Calculated properties

We ran DFT (PBE) on MnNiNa2F6 (space group P2_1/c, #14) and found that its ΔHf is -2.33 eV atom⁻¹.

We ran r2SCAN+U on TcNiO3 (space group R-3, #148) (remark: the magnetic order is undecided) and found that its maximum on-site magnetic moment is 1.64 μB, its saturation magnetic polarisation Js is 0.00 T and its FM stabilisation energy against the most favourable competing order is -175.2 meV per magnetic atom.

When KSnSb (space group P63mc) is calculated with r2SCAN+rVV10, the cell volume per atom is 35.9 Å3/atom. As measured, it has a volume of 35.89 Å³/atom (diffraction).

When Tl3ScF6 (space group C2/c) (no spin) is calculated with r2SCAN meta-GGA, the cell volume per atom is 18.8 Å3/atom.

When IrMnNa2O6 (space group P2_1/c, #14) is calculated with r2SCAN meta-GGA, the magnetization M is 0.00 Bohr magnetons per atom.

We ran DFT (PBE) on NaAlPCl7 (space group R3) and found that its D_calc is 1.56 g/cm^3, its E_compound − E_competing phases is 46 meV/atom and its E_coh is 3.08 eV atom⁻¹.

We ran r2SCAN+U on inverse spinel Co2NiO4 (space group Imma, #74) and found that its D_calc is 5.91 g/cm^3 and its E_compound − E_competing phases is 27 meV/atom. As measured, Co2NiO4 (spinel, Fd-3m) has a density of 6.015 g/cm³ (X-ray density).

We ran r2SCAN+rVV10 on SnHf2TeSe4 (space group P3m1, #156) and found that its magnetization M is 0.00 Bohr magnetons per atom.

We ran r2SCAN+rVV10 on MnSbSe2Br (space group Pnma) and found that its ΔHf is -0.71 eV atom⁻¹.

We ran DFT (PBE) on NaGaSe2 (space group Pna21) (no spin) and found that its D_calc is 3.70 g/cm^3 and its E_coh is 3.09 eV atom⁻¹.

When Mo3AuSeI5 (space group P-1, #2) (spin polarization neglected) is calculated with r2SCAN meta-GGA, the ΔHf is -0.43 eV atom⁻¹.

When VNa2TeO6 (space group P2_1/c, #14) is calculated with r2SCAN meta-GGA, the ΔHf is -1.86 eV atom⁻¹.

We ran r2SCAN+U on GdFeO3 (space group Pnma) and found that its magnetization M is 0.00 Bohr magnetons per atom. In experiments on it, the saturation moment per atom is 0.0098 μB (orthoferrite, in a saturating field, weak ferromagnetic moment of canted antiferromagnet).

When Co4ScLi (space group F-43m, #216) is calculated with r2SCAN meta-GGA, the maximum on-site magnetic moment is 1.80 μB, the saturation magnetic polarisation Js is 0.86 T, the absolute DOS spin polarization at EF is 60 % and the FM stabilisation energy against the most favourable competing order is 142 meV per magnetic atom.

When PtCuLa2O6 (space group P2_1/c, #14) is calculated with r2SCAN meta-GGA, the calculated minimum direct band gap is 0.49 eV.

When NaB2F7 (space group C2, #5) is calculated with DFT (PBE), the D_calc is 2.03 g/cm^3, the E_compound − E_competing phases is 4 meV/atom and the E_coh is 5.07 eV atom⁻¹.

We ran r2SCAN meta-GGA on Mn3WB4 (space group Cm, #8) and found that its ΔHf is -0.41 eV atom⁻¹.

We ran DFT (PBE) on BeW3B (space group P4/nmm, #129) and found that its magnetization M is 0.00 Bohr magnetons per atom.

When Ba2Ni3 (space group P-3m1) is calculated with r2SCAN meta-GGA, the D_calc is 5.38 g/cm^3, the E_compound − E_competing phases is -10 meV/atom, the E_coh is 3.62 eV atom⁻¹ and the D(EF) is 0.74 per eV per atom.

When half-Heusler RhMnSb is calculated with r2SCAN meta-GGA, the D_calc is 8.18 g/cm^3 and the E_coh is 4.20 eV atom⁻¹.

When cubic perovskite NiKF3 (transition: Néel) is calculated with PBE force theorem, mean field, the Néel temperature in the mean-field approximation (force theorem) is 717 K.

When FeCa2SbO6 (space group P2_1/m, #11) is calculated with r2SCAN+U, the magnetization M is 0.00 Bohr magnetons per atom.

When NiSmSrO4 (space group I4mm, #107) is calculated with DFT (PBE), the cell volume per atom is 12.6 Å3/atom.

When IrO(OH) (space group Pmn21) is calculated with r2SCAN meta-GGA, the D_calc is 11.07 g/cm^3, the E_compound − E_competing phases is 114 meV/atom and the E_coh is 4.60 eV atom⁻¹.